Computed values

Mg6Pd5HfBr36 (C2); HSE06 hybrid DFT; computed band gap 2.0 eV
BaBi2O4 (P1); r2SCAN meta-GGA; computed band gap 2.0 eV
Ac2O3 (Ia-3); HSE06 hybrid DFT; computed band gap 4.0 eV
CsPa3O2N4 (P-3m1); HSE06 hybrid DFT; computed band gap 2.1 eV
Mn-Fe-Pd compound MnFe3Pd4 (#99); r2SCAN meta-GGA; computed band gap 0.0 eV
Sr3Nb2O8 (strontium niobium oxide) (#166); HSE06 hybrid DFT; computed band gap 5.9 eV
Mg8Al11Sn8As27 (I-4); HSE06 hybrid DFT; computed band gap 0.8 eV
AsGe2N39Si18Zn20 (#1); r2SCAN meta-GGA; computed band gap 2.5 eV
MgSc2Se4 (magnesium scandium selenide) (#160); r2SCAN+rVV10; computed band gap 1.9 eV; vs experiment: MgSc2Se4 (Fd-3m): band gap = 2.3 eV (powder, optical absorption)
Ba2Pa2O7 (barium protactinium oxide) (#227); HSE06 hybrid DFT; computed band gap 2.7 eV
ordered MgTe0.25Se0.75 (#221); r2SCAN+rVV10; computed band gap 1.8 eV
Mg8Sn3Se14 (P2/c); r2SCAN+rVV10; computed band gap 0.6 eV
Br2Ca2ClFILi (#11); HSE06 hybrid DFT; computed band gap 4.4 eV
CaMg2AlN3 (P63mc); HSE06 hybrid DFT; computed band gap 2.8 eV; vs experiment: CaMg2AlN3 (hexagonal layered, split Al site, P63/mmc): band gap = 3.54 eV (powder, 300 K, diffuse reflection spectroscopy)
Ca5Ge4O16Zn3 (#2); HSE06 hybrid DFT; computed band gap 4.6 eV
Ba2(SO4)2·H2O (#152); r2SCAN meta-GGA; computed band gap 6.2 eV